Simulation summary

Cu3 Te5 Ti2 Tl1 (Cmcm) / r2SCAN / shear modulus G: 22 GPa / Young's modulus: 58 GPa
As1 B1 Ge4 Mn6 Nb6 (P-62m) / r2SCAN / net magnetic moment μ: 0.00 μB per atom
As1 Ca1 (P-62m) / AFQMC on cohesion (with the RPA's size correction) / E_coh (AFQMC): 3.59 eV atom⁻¹ / relative correlation contribution to the cohesive energy: 43 %
Ni1 O5 Rh1 Sc1 (P2₁/c) / HSE06 / cell volume per atom: 9.9 Å³/atom
N4 Nb3 (Fd-3m) / r2SCAN / D_calc: 6.57 g cm⁻³ / energy relative to the most stable decomposition products: 158 meV/atom / cohesion energy: 6.55 eV atom⁻¹ / density of states at the Fermi energy: 0.36 per eV per atom
Co1 Cr4 Li1 S8 (F-43m) / r2SCAN / bulk modulus B: 80 GPa
Zn2AlO2(AsO4) (Aem2) / r2SCAN+rVV10 / calculated VBM–CBM gap: 2.43 eV
Fr2 K1 Sb1 (P6₃/mmc) / r2SCAN+rVV10 / shear modulus G: 6 GPa / Young's modulus: 16 GPa
MnSiO4 (I41md) / r2SCAN / D_calc: 4.80 g cm⁻³ / energy relative to the most stable decomposition products: 91 meV/atom / cohesion energy: 5.63 eV atom⁻¹
Ge1 Mn2 Se5 (P-1) / r2SCAN+rVV10 / maximum local magnetic moment: 3.81 μB / saturation magnetization: 0.00 T / magnetic energy difference ΔE = E_other − EFM (lowest-energy other order): -3 meV per magnetic atom
Nb1 Sr1 Te5 W1 (P2₁/m) / r2SCAN / cell volume per atom: 30.6 Å³/atom
As2 Hg1 S4 (P1) / HSE06 / calculated Eg^dir: 2.21 eV / calculated Eg (with SOC): 1.57 eV
Mn3 Mo1 Si4 Sm2 (P-4m2), (104)-oriented surface / r2SCAN / E_surf: 1.57 J/m²
N2 Na1 W1 (P6₃/mmc) / r2SCAN (remark: the magnetic order is undecided) / maximum local magnetic moment: 0.19 μB / saturation magnetization: 0.14 T / absolute value of the spin polarization at EF: 66 % / magnetic energy difference ΔE = E_other − EFM (lowest-energy other order): 0.0 meV per magnetic atom
BiCo2GaO5 (Pca21) / HSE06+D3 / cell volume per atom: 12.8 Å³/atom
Fe3 Lu1 Sc1 V1 (R3m), (10-11)-oriented surface / r2SCAN / E_surf: 2.01 J/m²
Co9 Mn1 Si2 Ta6 (P-3m1), double counting: fixed, bands: pbesol, kelvin: 600 / PBEsol+DMFT at 600 K with a fixed double counting, paramagnetic / DMFT bandgap Eg in the PM phase: 0.0 eV / mass renormalisation factor within DMFT: 1.32 / γ per formula unit (DMFT): 73.7 mJ/(mol K²) / long-lived local magnetic moment (DMFT): 0.81 μB / DMFT instantaneous local magnetic moment: 2.17 μB
FeCoIrPt (P4/mmm) / r2SCAN with spin-orbit coupling in second variation / μ_orb of the most magnetic atom (r2SCAN): 0.067 μB
O6 Rh1 Sb1 Te1 (P-1) / r2SCAN+rVV10 / D_calc: 6.80 g cm⁻³ / energy relative to the most stable decomposition products: 31 meV/atom / cohesion energy: 4.39 eV atom⁻¹
CdTe (Pbam) / HSE06+D3 / net magnetic moment μ: 0.00 μB per atom
H1 Li3 O5 W1 (P1) / r2SCAN / shear modulus G: 41 GPa / Young's modulus: 102 GPa
Pd3 S4 (Fd-3m) / r2SCAN / formation energy per atom: -0.33 eV atom⁻¹
Co2 Ga1 Ti1 (I4/mmm) / r2SCAN / cell volume per atom: 12.3 Å³/atom; vs measured: Co2 Ga1 Ti1 (Fm-3m): volume = 12.50 Å³/atom (diffraction)
Sb4 Te3 (R-3m) / r2SCAN+rVV10 / D_calc: 6.41 g cm⁻³ / energy relative to the most stable decomposition products: 4 meV/atom / cohesion energy: 2.76 eV atom⁻¹ / density of states at the Fermi energy: 0.04 per eV per atom